* Ba2PbGeF12 (C2/m), -1.5% uniaxial strain along [010]: DFT-PBEsol a-axis lattice constant 6.539 Å, lattice parameter b 7.349 Å, c lattice constant 10.05 Å, density ρ 5.506 g/cm3, average distance from each atom to its closest neighbor 2.045 Å, d_min(Ge–first shell) 1.812 Å
* SnSi2Ge3 (I-4m2): DFT-PBE (remark: doubtful: the gap is so narrow that the bands may be inverted) hole effective mass mh* harmonically averaged over directions 0.080 m0
* alpha-CsPbI3 (Pm-3m): DFT-PBE formation energy from the elements -1.1 eV per atom; vs measured: CsPbI3 (Pnma): formation enthalpy -538.9 kJ/mol (solution calorimetry in DMSO)
* Ca2Ni6P5 (I4/mmm), -3% uniaxial strain along [001]: DFT (r2SCAN) electronic DOS in a window of about ±0.4 eV centered on the Fermi energy 0.501 states/eV per atom
* Nb3V2N5 (#38), biaxial ε∥ = +2%, (100) plane: PET-OMat-S (machine-learned potential) mean atomic volume 10 Å3/atom
* K3SbTe4 (#161), -1.6% strain applied along the [11-20] axis: PW91 hole effective mass mh* harmonically averaged over directions 0.927 m0
* InGaSSe (#160), biaxial ε∥ = -0.8%, (0001) plane: MACE-MPA-0+D3(BJ) (machine-learned potential) ΔE vs. the undeformed cell 1.143 meV atom⁻¹, ⟨σ∥⟩ (tension positive) -0.887 GPa
* InAlSb2 (#160), with the lattice vectors of GaAlSb2: DFT-PBEsol lowest optical phonon frequency at Γ (imaginary shown as negative) 23.07 cm⁻¹
* SrHfO3 (Imma): AM05 conduction-band effective mass 0.56 m0
* CrFeO3 (#161), biaxial ε∥ = +2%, (0001) plane: DFT-PBE largest atomic spin magnetic moment 3.675 μB, ⟨σ∥⟩ (tension positive) 6.509 GPa
* NaMg4LaSb4 (#10): BLYP+D3 computed minimum direct band gap 0.622 eV
* ZrTiO4 (#115), pressurized to 10 GPa: DFT-PBEsol (remark: doubtful) conduction-band effective mass 0.93 m0
* HgGeO3 (#155), biaxial ε∥ = -2%, (0001) plane: DFT-PBEsol computed Eg 0.0 eV
* GeF2 (#62), ε = +3% along [010], all other strain components zero: rev-vdW-DF2 conduction-band effective mass 1.05 m0
* β-Si3N4 (#176), +3.6% strain applied along the [1-100] axis: GFN1-xTB (tight binding) mean atomic volume 11 Å3/atom; vs measured: unstrained Si3N4 (P63/m): volume 10.42 Å³/atom (diffraction)
* MgGeSb2 (#33), biaxial ε∥ = +1%, (001) plane: DFT-PBE conduction-band effective mass 0.04 m0